Calculated properties

formula	space group	case	method	remark	result	observed
Tl3ClBr2	P-3m1	-	r²SCAN	doubtful	hole conductivity effective mass (directional harmonic mean) 0.443 m₀	-
ZrAs2O6F2	P-3m1	-	r²SCAN+D3(BJ)	doubtful	hole conductivity effective mass (directional harmonic mean) 2.285 m₀	-
Cd2Zn4Se3S3	P1	-	GGA-PBEsol	-	hole conductivity effective mass (directional harmonic mean) 0.269 m₀	-
Li2BeSiTe4	P1	(001) plane strained biaxially by +4.5%	PBEsol+D3	doubtful	hole conductivity effective mass (directional harmonic mean) 0.646 m₀	-
C18H12N4	P-1	at a pressure of 0.5 GPa	PBEsol+D3	doubtful	hole conductivity effective mass (directional harmonic mean) 0.709 m₀	-
ZnTe	P6422	(10-10) plane strained biaxially by -3%	GGA-PBEsol	-	hole conductivity effective mass (directional harmonic mean) 0.091 m₀; strain energy E_s 17.06 meV per atom; average in-plane stress (tensile positive) -3.449 GPa	unstrained ZnTe (phase not stated): hole mass 0.6 m_e (300 K, zincblende and wurtzite not distinguished)
Cs2SCl4Br2	I4/mmm	-	LDA	-	hole conductivity effective mass (directional harmonic mean) 2.129 m₀; G_H 13.37 GPa; polycrystalline Young's modulus (Hill) 34.55 GPa; elastic stiffness coefficient c11 45.72 GPa; elastic stiffness coefficient c12 15.03 GPa	-
CdGeMg2O4	Pmm2	-	r²SCAN+rVV10	doubtful: the gap is so narrow that the bands may be inverted	hole conductivity effective mass (directional harmonic mean) 2.220 m₀	-
MgZn5S6	C222	uniaxial strain ε = -3% along [001]	WC	-	hole conductivity effective mass (directional harmonic mean) 0.416 m₀; optical transition energy (median) 6.093 eV	-
3R-MoSe2	R3m	-	r²SCAN+D3(BJ)	-	hole conductivity effective mass (directional harmonic mean) 0.896 m₀	MoSe2 (P63/mmc): hole mass 0.6 m_e (monolayer, 80 K, micro-ARPES)
C6H6BFO2	P21/c	-	BLYP+D3(BJ)	doubtful	hole conductivity effective mass (directional harmonic mean) 4.378 m₀	-
RbLiCuP	P21/m	-	GGA-PBEsol	-	hole conductivity effective mass (directional harmonic mean) 0.272 m₀	-
Rb3KZn2Pb2	Pm	-2.25% biaxial strain in the (001) plane	GLLB-SC	-	hole conductivity effective mass (directional harmonic mean) 1.625 m₀	-
C9H6AuClN3PS3	P-1	-	LDA	doubtful: the result may owe much to the strain of another method's geometry	hole conductivity effective mass (directional harmonic mean) 3.744 m₀	-
Hf2SnS5Se	P3m1	(0001) plane strained biaxially by -3%	r²SCAN+D3(BJ)	-	hole conductivity effective mass (directional harmonic mean) 0.306 m₀; strain energy E_s 24.01 meV per atom; average in-plane stress (tensile positive) -5.779 GPa	-
Cs2PdCdBr6	I4/mmm	-	GGA-PBEsol	doubtful: two programs disagree under PBEsol	hole conductivity effective mass (directional harmonic mean) 1.931 m₀	-
HfPtSSe3	Cm	-	LAK	-	hole conductivity effective mass (directional harmonic mean) 1.262 m₀; optical transition energy (median) 3.673 eV	-
C6FI2N3O6	C2	at a pressure of 0.5 GPa	r²SCAN+D3(BJ)	-	hole conductivity effective mass (directional harmonic mean) 4.512 m₀	-
C8H32B6CrO2	P21/c	at 3 GPa	r²SCAN+rVV10	not the ground state; doubtful: the run may have ended in a false, metastable or unconverged electronic or spin state	hole conductivity effective mass (directional harmonic mean) 8.776 m₀; maximum atom-resolved spin moment 1.599 Bohr magnetons	-
C4H20B4Cl2N2O6	P-1	at 3 GPa	r²SCAN+D3(BJ)	doubtful	hole conductivity effective mass (directional harmonic mean) 5.357 m₀	-
Ge4Se3Te	Pm	uniaxially strained by +1.6% along [010], zero transverse strain	rev-vdW-DF2	-	hole conductivity effective mass (directional harmonic mean) 0.388 m₀; strain energy E_s 1.489 meV per atom; uniaxial stress (+ tensile, − compressive) 1.264 GPa	-
Mg2GeO4	Cmc21	-	revTPSS	-	hole conductivity effective mass (directional harmonic mean) 1.723 m₀	-
Cd5BeS5Se	Cm	-	r²SCAN	-	hole conductivity effective mass (directional harmonic mean) 0.472 m₀	-
Zr3Si5C8	P3m1	-	r²SCAN	-	hole conductivity effective mass (directional harmonic mean) 0.388 m₀	-
Al5PAs3Sb	Imm2	on the lattice of Ga5PAs3Sb	optB86b-vdW	doubtful	hole conductivity effective mass (directional harmonic mean) 0.272 m₀	-
C4H5N3O2	P1	-	SOGGA	-	hole conductivity effective mass (directional harmonic mean) 1.763 m₀	-
BaSrRhH5	Imm2	uniaxially strained by +2.4% along [100], zero transverse strain	HSE	-	hole conductivity effective mass (directional harmonic mean) 1.545 m₀; strain energy E_s 1.291 meV per atom; uniaxial stress (+ tensile, − compressive) 1.455 GPa	-
C4H3BrN2	P21/c	at a pressure of 2 GPa	HSE06+D3(BJ)	doubtful	hole conductivity effective mass (directional harmonic mean) 2.624 m₀	-
AgSbS16F6	C2/c	at a pressure of 0.5 GPa	r²SCAN+D3(BJ)	-	hole conductivity effective mass (directional harmonic mean) 4.345 m₀	-
Bi2GeO5	Cmc21	(100) plane strained biaxially by +2%	r²SCAN	-	hole conductivity effective mass (directional harmonic mean) 1.507 m₀; strain energy E_s 3.235 meV per atom; average in-plane stress (tensile positive) 1.956 GPa	-
BaSrTl4Se4	P2/m	-	r²SCAN	-	hole conductivity effective mass (directional harmonic mean) 0.346 m₀	-
La2TiGeO7	Cmc21	+4.5% shear strain between [001] and [100]	r²SCAN	doubtful	hole conductivity effective mass (directional harmonic mean) 3.099 m₀	-